Sc16Sb15Te (space group Im-3m) by r2SCAN+rVV10 → bulk modulus B0 72 GPa
hexagonal Re2C (space group P63/mmc) by r2SCAN meta-GGA → bulk modulus B0 425 GPa [expt.: bulk modulus 375 GPa (single crystal, single-crystal XRD under compression)]